DFT results

SnSiO4 (I-4) by DFT-PBEsol -> CBM effective mass 0.60 mₑ
CaNi2P2 (No. 139) by DFT-r2SCAN -> DOS within ~0.2 eV of E_F 0.420 states/eV per atom, directionally averaged bare plasma frequency 4.677 eV, basal-plane Drude plasma energy ħω_p 4.352 eV, Drude ħω_p (c-axis component) 5.268 eV, ⟨ρλ⟩ (orientational average) 12.37 10⁻¹⁶ Ω m², in-plane ρλ product 13.80 10⁻¹⁶ Ω m²
F6NiRb2 (No. 225) by HSEsol -> calculated E_g (direct) 4.404 eV
2H-S2Sn (No. 164), +0.5% (0001) biaxial strain by r²SCAN+D3(BJ) -> energy difference ΔE with respect to the unstrained lattice 0.462 meV atom⁻¹, mean in-plane stress (negative in compression) 0.803 GPa
SnZn2O3 (I4/mmm) by DFT-PBE -> DOS within ~0.2 eV of E_F 0.122 states/eV per atom
face-centered cubic Ag by SCAN -> DOS within ~0.4 eV of E_F 0.265 states/eV per atom
RbLuTe2 (R-3m) by DFT-PBEsol -> hole conductivity effective mass (directional harmonic mean) 0.284 mₑ, arithmetic mean of the Voigt and Reuss shear moduli 18.84 GPa, Hill Young's modulus E_H 46.99 GPa, elastic stiffness coefficient c11 57.61 GPa, elastic stiffness coefficient c12 15.53 GPa
AgCuRuTi (No. 119) by PET-MAD-S 1.6 (machine-learned potential) -> arithmetic mean of the Voigt and Reuss shear moduli 44.31 GPa, Hill Young's modulus E_H 121.6 GPa, elastic stiffness coefficient c11 220.7 GPa, elastic stiffness coefficient c12 213.9 GPa, elastic stiffness coefficient c13 90.56 GPa, elastic stiffness coefficient c33 222.1 GPa
CNNbZr (No. 109) by DFT-r2SCAN -> calculated bandgap energy 0.00 eV
rutile-type IrO2, under 12 GPa by PET-OMAD-S (machine-learned potential) (remark: without LO-TO splitting) -> ω_max(Γ) 840 1/cm; vs measured: IrO2 (rutile, P42/mnm) at ambient pressure: highest zone-centre phonon 752 cm⁻¹ (Raman scattering)
AlRhRuTa (No. 99) by PET-OMat-S (machine-learned potential) -> elastic stiffness coefficient c44 89.42 GPa, Poisson's ratio (Hill) 0.349, polycrystalline P-wave velocity 5.142 km s⁻¹, v_t (polycrystal) 2.478 km s⁻¹, θ_D from elastic constants 337.6 K
ZnO (F-43m), +1% uniaxial strain along [001] by Tersoff (force field) -> energy difference ΔE with respect to the unstrained lattice 0.419 meV atom⁻¹, uniaxial stress (+ tensile, − compressive) 1.198 GPa
AlCuTi2 (No. 156) by DFT-PBEsol -> bulk modulus K 118 GPa
defect chalcopyrite CdGa2Se4, in the unit cell of CdAl2Se4 by DFT-PBEsol -> average nearest-neighbor distance 2.454 Å, mean distance d_avg of the 4 nearest atoms from the Ga site 2.424 Å
Al2CuTi (No. 123) by DFT-PBEsol -> length of lattice vector a 2.848 Å, lattice parameter c 7.044 Å, mass density 4.807 g/cc, average nearest-neighbor distance 2.620 Å
cubic Laves phase Ir2Y by DFT (LDA) -> calculated bandgap energy 0.00 eV; vs measured: band gap 0 eV (a metal, no gap)